DFT results

[r²SCAN] ScVO3 (Pnma): average volume per atom = 10 Å³ per atom
[PET-OMat-S (machine-learned potential)] TaNb3Ni8Cu4 (Fmm2): average volume per atom = 13 Å³ per atom
[MACE-MPA-0 (machine-learned potential)] monoclinic AuZn₅ (P2₁/m) (remark: doubtful): average volume per atom = 15 Å³ per atom
[r²SCAN] Sr2GeO4 (Fddd): average volume per atom = 16 Å³ per atom
[PET-OMAD-S (machine-learned potential)] tetragonal NbRh (P4/mmm): average volume per atom = 15 Å³ per atom; vs measured: volume 15.38 Å³/atom (diffraction)
[SevenNet-0 (machine-learned potential)] VCrFeSi (F-43m): average volume per atom = 11 Å³ per atom
[PET-OMat-S (machine-learned potential)] rhombohedral SrNiAl₂ (R3m): average volume per atom = 22 Å³ per atom
[PET-OMat-S+D3(BJ) (machine-learned potential)] cubic Ga₄P₃Bi (P-43m): average volume per atom = 23 Å³ per atom
[r²SCAN] Zr3Ni (Cmcm): average volume per atom = 20 Å³ per atom
[PBEsol] CsKLu2P2O (I4mm): average volume per atom = 25 Å³ per atom
[HSE06] orthorhombic Ag₂Ga₃Sn₃ (C222) (remark: doubtful: it relaxed to a cell whose proportions differ from the given one's by over 8%): average volume per atom = 22 Å³ per atom
[r2SCAN+D3(BJ)-ATM] monoclinic SrLaO₄ (Cm): average volume per atom = 16 Å³ per atom
[r²SCAN] Y2NiPdAs2 (Pmc21): average volume per atom = 19 Å³ per atom
[SevenNet-l3i5 (machine-learned potential)] YBiO2Se (Cmcm): average volume per atom = 19 Å³ per atom
[r²SCAN] monoclinic RbLiH₂Br₂Cl₂ (C2): average volume per atom = 25 Å³ per atom
[PET-OMAD-S (machine-learned potential)] cubic RhIn₂ (Fm-3m): average volume per atom = 21 Å³ per atom
[HSE06] orthorhombic Ag₂CrGaF₈ (Cmmm): average volume per atom = 15 Å³ per atom
[MACE-MPA-0 (machine-learned potential)] Sc2Zr2O7 (C2/m): average volume per atom = 15 Å³ per atom
[r²SCAN] orthorhombic Y₃Cu₃Al₂In (Amm2): average volume per atom = 20 Å³ per atom
[r²SCAN] triclinic RbK₃Sn₂I₁₂ (P1): average volume per atom = 43 Å³ per atom
[r²SCAN] orthorhombic KAuSe (Cmcm): average volume per atom = 30 Å³ per atom; vs measured: volume 29.27 Å³/atom (diffraction)
[r²SCAN] orthorhombic ZrMoSi (Pnma): average volume per atom = 17 Å³ per atom
[PBEsol] monoclinic Ca₅NbO₆ (C2/m): average volume per atom = 13 Å³ per atom
[PBEsol] monoclinic MnSe₂O₅ (C2/c): average volume per atom = 14 Å³ per atom; vs measured: MnSe2O5 (Pbcn): volume 14.21 Å³/atom (diffraction)